Simulation summary

When Sn₂CuAu (11-20) (P-3m1, trigonal) (6.3 Å thick film) is calculated with RPBE, the vacuum work function is 4.02 eV. When ordered Mg₀.₅Zn₀.₅Se (10-10) (P6₃mc, hexagonal) (10.8 Å thick film) is calculated with HSE06, the calculated minimum direct band gap is 2.697 eV. As measured, the (100) surface of Ga2O3 (C2/m) has an electron affinity of 4 eV (single crystal, (100) face, photoemission spectroscopy). We ran PBE on the (100) surface of beta-Ga2O3 (C2/m) (11.9 Å film) and found that its electron affinity is 4.77 eV. When ilmenite-type MgGeO₃ is calculated with MACE-MPA-0 (machine-learned potential), the highest phonon frequency at q = 0 for the cell used in the calculation is 661.6 1/cm. We ran SCAN on a neutral P vacancy in Nb2CP (P63/mmc) (32-atom cell, from the pure elements) (remark: doubtful: it includes the strain energy of another functional's geometry) and found that its defect formation enthalpy ΔH_f is 2.44 eV. We ran PET-OMAD-S (machine-learned potential) on Cs2Zn2Cl3Br3 (P-6m2) and found that its polycrystalline shear modulus in the Voigt-Reuss-Hill approximation is 6.71 GPa, its E_Hill is 17.66 GPa, its c11 is 27.88 GPa, its c12 is 9.41 GPa, its c13 is 5.74 GPa and its c33 is 48.67 GPa. We ran PBE on Hg₂PBr (11-20) (R3m, rhombohedral) (8.7 Å thick film) and found that its electron affinity is 4.09 eV. When an atomically thin sheet of ordered Hf₀.₂₅Zr₀.₇₅Se₂ (P-3m1, trigonal) (number of layers: 1) is calculated with PBE+D3(BJ), the formation enthalpy is -1.23 eV per atom. When CaPbO₂ (Pmma, orthorhombic) is calculated with SevenNet-l3i5 (machine-learned potential), the average volume per atom is 16.7 Å^3/atom. We ran SevenNet-0 (machine-learned potential) on Ti2NbN3 (C2/m) and found that its average volume per atom is 10.1 Å^3/atom. We ran PBEsol on ordered Ga₀.₅Al₀.₅As (Pmn2₁, orthorhombic) (remark: doubtful) and found that its static k value is 13.6. We ran PBEsol on PdPtSi₂ (Pmc2₁, orthorhombic) and found that its N(E) within ~0.2 eV of E_F is 0.251 states/eV per atom. We ran PW91 on the (010) facet of mohite (SnCu₂S₃) (17.5 Å thick film) and found that its electron affinity is 4.64 eV. When a neutral C monovacancy (VC) (site 2 of 2) in ordered Ge₂.₅Si₀.₅C (P3m1, trigonal) (32-atom host supercell) is calculated with GFN1-xTB (tight binding), the N(E) within ~0.4 eV of E_F is 0.210 states/eV per atom. When CSi₇ (R3m, rhombohedral) is calculated with PBEsol, the N(E) within ~0.2 eV of E_F is 0.089 states/eV per atom. We ran r2SCAN on a neutral N monovacancy (VN) (site 2 of 4) in alpha-Si₃N₄ (Si-rich environment, 28 atoms per supercell) (remark: doubtful: it includes the strain energy of another functional's geometry) and found that its defect formation enthalpy ΔH_f is 3.98 eV. When ordered NiGe₀.₅Si₀.₅ (100) (P2₁, monoclinic) (4.7 Å thick film) is calculated with PBE, the vacuum work function is 4.55 eV. We ran PBEsol on Li₆TeO₆ (10-11) (R-3, rhombohedral) (15.0 Å thick film) (remark: doubtful: it includes the strain energy of another functional's geometry) and found that its specific surface energy is 0.51 J/m2. When the (100) surface of GeSiN2O (P21) (4.8 Å film) is calculated with PBE+D3(BJ), the calculated minimum direct band gap is 2.776 eV. We ran rev-vdW-DF2 on ordered Hf₀.₅Zr₀.₅C (P4/mmm, tetragonal) and found that its N(E) within ~0.2 eV of E_F is 0.136 states/eV per atom. When monoclinic GaAlO₃ (C2/m, monoclinic) is calculated with PET-OMAD-S+D3(BJ) (machine-learned potential), the average volume per atom is 9.7 Å^3/atom. We ran PET-MAD-S 1.6 (machine-learned potential) on ordered Sc₀.₅Al₀.₂₅Ga₀.₂₅N (Cm, monoclinic) and found that its polycrystalline shear modulus in the Voigt-Reuss-Hill approximation is 143.0 GPa, its E_Hill is 349.6 GPa, its highest phonon frequency at q = 0 for the cell used in the calculation is 705.8 1/cm, its alloy formation enthalpy from the C2/m parent compounds ScAlN₂ and ScGaN₂ is 1.978 meV atom⁻¹, its VRH Poisson's ratio is 0.222 and its polycrystalline longitudinal elastic wave velocity v_l is 8.978 km s⁻¹. We ran r2SCAN on Ga₂InAs₃ (100) (I-4m2, tetragonal) (10.4 Å thick film) and found that its electron affinity is 3.97 eV. When MnNa₂Cl₄ (010) (Pbam, orthorhombic) (18.1 Å thick film) is calculated with PBE, the specific surface energy is 0.22 J/m2. When PdPtSi (10-10) (P-62m, hexagonal) (5.6 Å thick film) is calculated with PBE (remark: doubtful), the N(E) within ~0.2 eV of E_F is 0.446 states/eV per atom. In the lab, Bi2Se3 (tetradymite-type layered, R-3m) shows an optical gap of 0.52 eV (few layers, film, 6 layers, optical absorption). We ran HSE06@PBE on a sheet of rhombohedral Bi2Se3 (R-3m) (2 layers) and found that its calculated VBM–CBM gap is 0.85 eV. When AlInCTe (11-20) (R3m, rhombohedral) (3.6 Å thick film) is calculated with PBEsol, the electron affinity is 4.14 eV. When Fe substituting for Nb in NbSnS4 (P3m1) (1 in 4) is calculated with rev-vdW-DF2 (remark: doubtful), the lattice parameter along the a axis is 3.528 Å, the length of lattice vector c is 11.72 Å, the average distance from the dopant site to its 6 nearest neighbors is 2.373 Å and the relative change in volume per atom is -0.916 %. We ran r2SCAN+D3(BJ) on an atomically thin sheet of Ga₂In₄TeSe₅ (Cm, monoclinic) (2 ML) and found that its average nearest-neighbor distance ⟨d_NN⟩ is 2.583 Å, its thickness excluding van der Waals radii is 13.86 Å and its mean interlayer spacing ⟨d⟩ is 8.429 Å. When NaLiNb2Br12 (Pc) is calculated with PBE+D3(BJ), the lattice parameter along the a axis is 6.552 Å, the b is 7.104 Å, the length of lattice vector c is 19.75 Å, the ρ_calc is 4.244 g/cc, the average nearest-neighbor distance ⟨d_NN⟩ is 2.551 Å and the β (conventional cell) is 90.88 degrees. When the (100) surface of MgHg4Te5 (I-4m2) (4.6 Å film) is calculated with PBE, the ionization potential is 5.19 eV. When MgGaAlO₄ (11-20) (R3m, rhombohedral) (7.9 Å thick film) is calculated with SCAN, the electron affinity is 3.25 eV.